Computed values

compound & symmetry & system & theory & remark & result & experiment \\
\hline
Al2 As3 B1 & I-4m2, No. 119 & at 2 GPa & r2SCAN & - & lattice parameter a 3.746 Å; unit-cell parameter c 16.49 Å; calculated density 4.155 g/cc; ⟨d$_{NN}$⟩ 2.289 Å; min. As–1NN distance 2.188 Å; longest As–neighbour distance in the first coordination sphere 2.405 Å & - \\
nickel copper carbide Ni$_6$Cu$_2$C & Fm-3m, No. 225 & on the lattice of Ni6Zn2C & r2SCAN & - & density of states within about 0.2 eV of the Fermi energy 0.988 states/eV per atom & - \\
SrMgPdSn2 & F222 & - & PBEsol & - & density of states within about 0.4 eV of the Fermi energy 0.436 states/eV per atom; maximum zone-centre vibrational frequency of the computational cell 268.9 cm⁻¹ & - \\
titanium aluminum silicide TiAl$_2$Si & I4/mmm, No. 139 & - & SevenNet-l3i5 (machine-learned potential) & - & bulk modulus B$_0$ 108 GPa & - \\
tetragonal silver indium sulfide & - & +1% uniaxial strain along [100] & PBEsol & - & mean atomic volume 23.9 Å^3/atom & unstrained AgInS2 (I-42d): volume = 24.16 Å³/atom (diffraction) \\
ordered Cs$_{0.5}$K$_{1.5}$Pb$_2$O$_3$ & R3, No. 146 & - & HSE06 & - & m$_e$* 0.51 m_e & - \\
Ni-Ag-Au compound Ni$_8$AgAu & P2/m, No. 10 & - & PBEsol+DMFT & - & highest long-lived on-site d-electron moment in the paramagnetic (PM) phase 0.412 μB; max. instantaneous d moment 1.044 μB; mass enhancement m*/m 2.688 & - \\
rubidium gold chloride Rb$_4$AuCl$_3$ & Cmmm, No. 65 & - & PBEsol & - & bulk modulus B$_0$ 15 GPa & - \\
chromium boride CrB$_3$ & R-3m, No. 166 & - & PBEsol & - & E$_f$ -0.29 eV/atom & - \\
δ-Al$_3$Ni$_2$ & - & +2.25% shear strain between [0001] and [11-20] & GAM & - & lowest optical-branch frequency at the BZ center (negative for an imaginary mode) 205.9 cm⁻¹ & - \\
Sr-Ca-Pt-Zn compound SrCaPt$_3$Zn & R3m, No. 160 & - & r2SCAN+SOC & - & mean atomic volume 19.0 Å^3/atom & - \\
C3 N2 Zr6 & C2/m, No. 12 & - & PBEsol & without LO-TO splitting & maximum zone-center phonon frequency (no LO-TO splitting) 644 cm⁻¹ & - \\
molybdenum ruthenium germanide MoRu$_3$Ge$_2$ & P4/mmm, No. 123 & - & HSE12s & - & lowest optical-branch frequency at the BZ center (negative for an imaginary mode) 93.19 cm⁻¹ & - \\
Ru-Ir-Ga compound RuIrGa$_2$ & P4/mmm, No. 123 & - & MS1 & - & mean atomic volume 13.5 Å^3/atom & - \\
4H-zinc sulfide & - & - & PET-MAD-S 1.6+D3(BJ) (machine-learned potential) & - & mean atomic volume 19.3 Å^3/atom & volume = 19.81 Å³/atom (4-layer polytype, diffraction) \\
ordered CdIn$_{0.5}$Al$_{1.5}$O$_4$ & R-3m, No. 166 & - & r2SCAN & without LO-TO splitting & maximum zone-center phonon frequency (no LO-TO splitting) 724 cm⁻¹ & - \\
Al2 As1 In1 P2 & I-4m2, No. 119 & - & r2SCAN & - & calculated minimum direct band gap 2.136 eV & - \\
ordered Zr$_{0.5}$Ti$_{0.5}$Se$_2$Br$_2$ & C2, No. 5 & on the lattice of ZrTiS4Br4 & HSE06+D3(BJ) & - & calculated minimum direct band gap 1.730 eV & - \\
infinite-layer SrCuO2 & P4/mmm & - & PBEsol+DMFT & - & highest long-lived on-site d-electron moment in the paramagnetic (PM) phase 0.167 μB; max. instantaneous d moment 0.751 μB; mass enhancement m*/m 1.609 & - \\
ZrTiRh & P4/nmm & - & PBEsol & - & mean atomic volume 16.8 Å^3/atom & - \\
Al2 B1 In3 Sb6 & Pmm2, No. 25 & - & LDA & doubtful: it includes the strain energy of another functional's geometry & E$_f$ 0.04 eV/atom & - \\
ordered Cd$_{0.2}$Hg$_{0.4}$Zn$_{0.4}$Se & Imm2, No. 44 & - & r2SCAN & - & m$_e$* 0.05 m_e & - \\
Cu-Rh-Al compound Cu$_3$RhAl$_4$ & Im-3m, No. 229 & - & PET-OMat-S (machine-learned potential) & - & E$_f$ -0.43 eV/atom & - \\
ordered Ga$_{0.75}$Al$_{0.25}$P$_{0.5}$As$_{0.5}$ & R3m, No. 160 & +2% biaxial strain in the (11-20) plane & PET-MAD-S 1.6 (machine-learned potential) & - & total energy per atom referenced to zero strain 8.299 meV atom⁻¹; average in-plane normal stress (+ tensile, − compressive) 2.993 GPa & - \\